{"formula": "TiGeO4", "sg": "I-4m2", "case": "-3.6% biaxial strain in the (110) plane, other dimensions held", "xc": "HISS", "calculated band gap [eV]": 4.97}
{"formula": "PbHgSe2", "sg": "P3m1", "xc": "PBEsol+D3(BJ)", "calculated band gap [eV]": 0.19}
{"formula": "tetragonal NbTiSi", "sg": "I4/mmm, no. 139", "case": "with the lattice vectors of HfTiSi", "xc": "r2SCAN", "calculated band gap [eV]": 0.00}
{"formula": "tetragonal BaMn₂Ge₂", "sg": "I4/mmm, no. 139", "xc": "PBEsol+SOC", "calculated band gap [eV]": 0.00}
{"formula": "orthorhombic GaAl₂N₃", "sg": "Imm2, no. 44", "case": "pressure: 10 GPa", "xc": "DD-PBE0", "calculated band gap [eV]": 5.08, "measured": "GaAl2N3 (alloy, P63mc): band gap 4.87 eV (film, optical transmittance and reflectance)"}
{"formula": "orthorhombic NaGaSSe", "sg": "I2₁2₁2₁, no. 24", "xc": "HISS", "calculated band gap [eV]": 3.86}
{"formula": "LaCuO3", "sg": "R-3c", "case": "-0.5% biaxial strain in the (10-10) plane", "xc": "HSE06", "remark": "doubtful", "calculated band gap [eV]": 0.54}
{"formula": "rhombohedral Ir₂PtAl₄", "sg": "R3̄m, no. 166", "xc": "TM", "calculated band gap [eV]": 0.00}
{"formula": "rhombohedral ordered SrS₀.₅Se₀.₅", "sg": "R3̄m, no. 166", "xc": "HSE06", "calculated band gap [eV]": 3.20}
{"formula": "monoclinic ordered Hf₀.₂₅Zr₀.₇₅C", "sg": "Cm, no. 8", "case": "with the lattice vectors of HfZr₃B₄", "xc": "HSEsol", "calculated band gap [eV]": 0.00}
{"formula": "hexagonal ScMoC₂", "sg": "P6₃/mmc, no. 194", "xc": "WC", "calculated band gap [eV]": 0.00}
{"formula": "CaCdAl8O14", "sg": "C2", "xc": "PBE0", "calculated band gap [eV]": 5.91}